Simulation summary

When monoclinic Fe2I8Rh in #8 is calculated with r2SCAN+U+rVV10, the mean atomic volume is 36.3 A^3/atom.
When rhombohedral AlLaPd4Sc2 in #166 is calculated with r2SCAN, the mean atomic volume is 19.4 A^3/atom.
When monoclinic MgCl2·12H2O in #14 is calculated with r2SCAN+rVV10, the mean atomic volume is 10.2 A^3/atom. In experiments on it, the volume is 10.68 Å³/atom (150 K, diffraction).
We ran r2SCAN on monoclinic NaO12P4Y in #14 and found that its mean atomic volume is 12.6 A^3/atom.
We ran r2SCAN on YPt4B in P6/mmm and found that its mean atomic volume is 16.1 A^3/atom.
We ran r2SCAN on CsAcNb2O7 in P4/mmm and found that its mean atomic volume is 16.0 A^3/atom.
We ran r2SCAN+U on tetragonal CeK2O6Re in #99 and found that its mean atomic volume is 15.1 A^3/atom.
We ran r2SCAN on orthorhombic Sc4Se6Y in #63 and found that its mean atomic volume is 22.1 A^3/atom.